First-principles data

When Hg7Mg8SiO16 in C2/m is calculated with B3LYP, the calculated energy gap including spin-orbit interaction is 1.39 eV, the D_calc is 7.12 g/cc and the energy relative to the most stable decomposition products is 235 meV atom⁻¹.

We ran r²SCAN on F at an interstitial site in GdBaO3 in R-3c (remark: with one O atom pushed out of its site) and found that its excess volume of the cell with one added F atom over the pristine cell is 11.1 Å³.

We ran r²SCAN on Bi4O4Te3 in Amm2 and found that its average volume per atom is 22.2 Å3/atom.

When HfLaTlO4 in P4/nmm is calculated with HSE, the calculated smallest valence-to-conduction band separation at the same k-point is 3.03 eV.

When Ca2P2S6 in P21/c (pH: 7) is calculated with a Pourbaix diagram (r2SCAN, with tabulated energies of ions and oxides), the Pourbaix decomposition energy at pH 7 and 0 V is 0.70 eV/atom, the fraction of non-O, non-H atoms dissolved or released as gas at pH 7 and 0 V is 100 % and the volume of O-bearing solid corrosion products normalized to the volume of material consumed (pH 7, 0 V) is 0.0.

We ran r²SCAN on In3Pd2Sc3 in P-62m and found that its shear modulus is 42 GPa and its Young's modulus E is 110 GPa.

When CoMo2B2 in Immm is calculated with r²SCAN, the average volume per atom is 10.1 Å3/atom.

We ran r²SCAN on Cu3VSe3S in R3m and found that its ΔHf is -0.62 eV/atom.

When ordered ZnSe0.25S0.75 in R3m is calculated with QSGW with the vertex, the QP energy gap at the vertex-corrected QSGW level is 3.45 eV and the minimum direct band gap from QSGW with vertex corrections is 3.45 eV.

When O at an interstitial site in Al10Pd2La in Fmmm is calculated with MS2, the binding energy of an extra oxygen atom to the host lattice is 3.94 eV, the excess volume of the cell with one added O atom over the pristine cell is 0.5 Å³ and the change in total magnetic moment of the cell on adding one O atom is 0.00 Bohr magnetons.

We ran r2SCAN+rVV10 on Rb2K2OI2 in I4/mmm and found that its bulk modulus is 17 GPa.

When BeLiSb in P63mc is calculated with HSE, the calculated smallest valence-to-conduction band separation at the same k-point is 1.77 eV and the calculated energy gap including spin-orbit interaction is 1.13 eV.

When Ir3ZrMg2 in P-3m1 is calculated with r²SCAN, the ΔHf is -0.68 eV/atom.

We ran r2SCAN+rVV10 on Sr3(AsO4)2 in R-3m and found that its net magnetization is 0.00 μB per atom.

When SnSc2Te in Cmcm (elements: Sc and Sn) is calculated with r2SCAN+rVV10, the minimum Sc/Sn site-exchange energy is 3.98 eV.

When the Y2Ge (10-10) surface in P-62m is calculated with the study of adsorption in BEEF-vdW (on RPBE's structures), the BEEF-vdW error estimate for E_ads(O) is 0.48 eV.

We ran r²SCAN on interstitial Se in cubic NiP2 in Pa-3 (remark: with the framework broken) and found that its binding energy of an extra selenium atom to the host lattice is -3.61 eV.

When the PtCaSi (100) surface in P21/c is calculated with r²SCAN, the γ_surf is 0.81 J m⁻².

When SnMg3Cs2P4 in Cm is calculated with HSE, the calculated E_gap is 0.78 eV.

When CdAg2GeTe2S2 in C2 is calculated with HSE, the calculated E_gap is 1.04 eV.

We ran RPBE on the (110) surface of Heusler Co2FeSn in Fm-3m and found that its energy of hydrogen adsorption with the revised Perdew–Burke–Ernzerhof (RPBE) functional is -0.56 eV, its ΔE_ads(OH) at the RPBE level is -0.26 eV and its ΔE_H* − ΔE_OH* from RPBE is -0.30 eV.

When Ga2SrTe2Se2 in Cccm is calculated with HSE, the calculated E_gap is 1.80 eV.

We ran r²SCAN on the Al2Ca3Si2 (001) surface in Immm (remark: on (001), next to Ca and Si) and found that its energy barrier for H2 dissociation from the molecularly adsorbed state (r²SCAN) is 0.40 eV, its dissociative adsorption barrier of gas-phase H2 (r2SCAN) is 0.335 eV, its r2SCAN dissociative adsorption energy of H2 (adjacent fragments) is 0.06 eV and its r²SCAN transition state energy for dissociative chemisorption of H2 is 0.33 eV.

When CoSbSe in P2/m is calculated with r2SCAN+rVV10, the maximum local moment m_max is 0.28 Bohr magnetons, the magnetisation μ0M is 0.04 T, the Fermi-level spin polarization magnitude is 12 % and the min(E_non-FM) − EFM is 4 meV per magnetic atom.